DFT results

formula & space group & system & experimental value & method & remark & result \\
\hline
Mg$_2$Si$_2$PSbAs$_2$ & C2, #5 & +3% biaxial strain in the (001) plane & - & DFT (PBEsol) & doubtful & static relative permittivity 13.7 \\
CsAgO2 & Pmmm & - & - & DFT (PBEsol) & - & V/N 19.0 Å3/atom \\
Ca$_2$P$_2$O$_7$ & C2/m, #12 & - & Ca2P2O7 (P41): volume 12.27 Å³/atom (diffraction) & hybrid DFT (HSE06) & - & V/N 13.1 Å3/atom \\
MgLu$_2$SiO$_6$ & R-3, #148 & - & - & DFT (PBEsol) & - & Voigt–Reuss–Hill shear modulus 75.27 GPa; E$_{VRH}$ 194.3 GPa; elastic modulus C$_{11}$ 318.8 GPa; elastic modulus C$_{12}$ 125.1 GPa; elastic modulus C$_{13}$ 54.37 GPa \\
calcium magnesium sulfide CaMgS$_2$ & Cmcm, #63 & - & - & DFT (PBEsol) & - & V/N 21.8 Å3/atom \\
Ag2AsOF5 & Imm2 & - & - & DFT (r2SCAN) & - & electron band mass 0.53 m0 \\
Zn$_5$Se$_3$STe & Cm, #8 & +2% biaxial strain in the (001) plane, other dimensions held & - & DFT (r2SCAN) & - & lowest zone-centre optic mode frequency (negative when imaginary) 52.36 1/cm; one-third of the trace of the high-frequency dielectric tensor 6.606; directionally averaged long-wavelength refractive index 2.570 \\
In6As2SeS3 & C2 & - & - & DFT (r2SCAN) & - & transverse wave speed c$_T$ in a polycrystalline solid 2.288 km/s; elastic Debye temperature θ$_D$ 267.6 K \\
Rb$_2$CsKAg$_4$Se$_4$ & C2/m, #12 & - & - & r²SCAN+SOC & - & V/N 30.0 Å3/atom \\
strontium tin fluoride SrSnF$_6$ & R-3m, #166 & - & - & SevenNet-0 (machine-learned potential) & doubtful: the cell is unstable against strain in DFT & elastic modulus C$_{11}$ 55.93 GPa; elastic modulus C$_{12}$ 76.06 GPa; elastic modulus C$_{13}$ 37.89 GPa; elastic modulus C$_{33}$ 104.8 GPa; elastic modulus C$_{44}$ 7.37 GPa \\
alpha-PbO2-type GeO$_2$ & - & - & GeO2 (rutile, P42/mnm): highest zone-centre phonon 870 cm⁻¹ (B2g Raman) & hybrid DFT (HSE06) & without LO-TO splitting & highest optical phonon frequency at Γ 834 1/cm \\
Ba-La-Cu-Zn compound BaLaCu$_2$Zn$_2$ & P-3m1, #164 & - & - & PET-OMAD-S (machine-learned potential) & doubtful: it relaxed to a cell whose proportions differ from the given one's by over 8% & enthalpy of formation -0.13 eV atom⁻¹ \\
BaTlS$_6$I & P-6m2, #187 & - & - & DFT (r2SCAN) & - & mass per unit volume 3.737 g/cc; nearest-neighbor distance averaged over all atoms 2.474 Å; lattice parameter along the a axis 6.292 Å; unit-cell edge length c 8.565 Å; mean radius of the first coordination shell around the sulfur site 1.952 Å \\
epsilon-InSe & P-6m2 & +1% uniaxial strain along [11-20] & unstrained InSe (P-6m2): a = 4.005, c = 16.64 Å (X-ray diffraction); unstrained InSe (rhombohedral, R3m): density 5.59 g/cm³ & r²SCAN+D3(BJ) & - & lattice parameter along the a axis 4.024 Å; unit-cell edge length c 16.83 Å; mass per unit volume 5.420 g/cc; nearest-neighbor distance averaged over all atoms 2.643 Å; minimum distance from In to its nearest neighbors 2.643 Å; maximum first-shell In–neighbour separation r$_{max}$ 2.787 Å \\
strontium scandium fluoride SrScF$_5$ & P-1, #2 & - & - & HISS & - & calculated minimum direct band gap 9.041 eV \\
W-Ru-Al compound WRuAl$_2$ & Amm2, #38 & - & - & PET-OMat-S (machine-learned potential) & - & bulk elastic modulus 179 GPa \\
Sc-Zr-Ti-Au compound Sc$_2$ZrTiAu$_8$ & I4/mmm, #139 & - & - & PET-OMat-S (machine-learned potential) & - & Voigt–Reuss–Hill shear modulus 48.91 GPa; E$_{VRH}$ 130.5 GPa; elastic modulus C$_{11}$ 229.0 GPa; elastic modulus C$_{12}$ 55.28 GPa; elastic modulus C$_{13}$ 93.35 GPa; elastic modulus C$_{33}$ 250.1 GPa \\
Sn$_3$SSe$_5$ & R3, #146 & +3.6% shear strain between [1-100] and [11-20] & - & MACE-MPA-0+D3(BJ) (machine-learned potential) & - & energy relative to the unstrained structure 3.294 meV/atom; shear component of the stress tensor 1.171 GPa \\
Hf$_4$AlC$_2$Se & P-6m2, #187 & - & - & DFT (r2SCAN) & - & enthalpy of formation -1.05 eV atom⁻¹ \\
2H-InAs & - & -0.8% uniaxial strain along [0001] & InAs (P63mc): highest zone-centre phonon 217.2 cm⁻¹ (nanostructure, 78 K, Raman scattering) & PET-MAD-S 1.6+D3(BJ) (machine-learned potential) & without LO-TO splitting & highest optical phonon frequency at Γ 214 1/cm \\
Mg$_4$PbSiO$_8$ & P3m1, #156 & - & - & DFT (PBEsol) & without LO-TO splitting & highest optical phonon frequency at Γ 871 1/cm \\
cesium lead bromide CsPbBr$_3$ & R-3c, #167 & - & - & hybrid DFT (HSE06) & - & calculated minimum direct band gap 2.628 eV \\
rutile SnO$_2$ & P4$_2$/mnm, #136 & +4.5% shear strain between [001] and [110] & unstrained SnO2 (rutile, P42/mnm): band gap 3.8 eV (powder, UV-vis-NIR diffuse reflectance) & AM05 & - & calculated minimum direct band gap 0.908 eV \\
Hf-V-Rh compound HfV$_2$Rh$_9$ & P-3m1, #164 & +1.6% biaxial strain in the (0001) plane & - & DFT-LDA & - & density of states within about 0.4 eV of the Fermi energy 0.801 states/eV per atom \\
CdHg3S2Te2 & R3m & - & - & Stillinger-Weber (force field) & - & elastic modulus C$_{44}$ 17.66 GPa; Voigt-Reuss-Hill Poisson ratio ν$_{VRH}$ 0.341; speed of sound (longitudinal, polycrystalline) 3.204 km/s; transverse wave speed c$_T$ in a polycrystalline solid 1.574 km/s; elastic Debye temperature θ$_D$ 171.1 K \\
scandium platinum silicide ScPt$_2$Si$_2$ & I4/mmm, #139 & - & - & vdW-DF-C09 & - & calculated energy band gap 0.00 eV \\
strontium germanide Sr$_2$Ge & Fm-3m, #225 & - & - & hybrid DFT (HSE06) & - & calculated energy band gap 0.78 eV \\
Sn$_4$SiGe$_5$ & R3m, #160 & at 2 GPa & - & DFT (r2SCAN) & - & lowest zone-centre optic mode frequency (negative when imaginary) 30.13 1/cm \\
ZrOsGa & P-62m & - & - & DFT (PBEsol) & without LO-TO splitting & highest optical phonon frequency at Γ 295 1/cm \\
titanium molybdenum silicide Ti$_3$MoSi$_2$ & Cmmm, #65 & - & - & AM05 & - & density of states within about 0.2 eV of the Fermi energy 0.844 states/eV per atom \\
titanium gallium phosphide Ti$_2$GaP & R-3m, #166 & - & - & r²SCAN+SOC & - & enthalpy of formation -0.81 eV atom⁻¹ \\
rubidium strontium tantalum oxide RbSr$_2$TaO$_5$ & Immm, #71 & - & - & BLYP & doubtful & electron band mass 1.16 m0 \\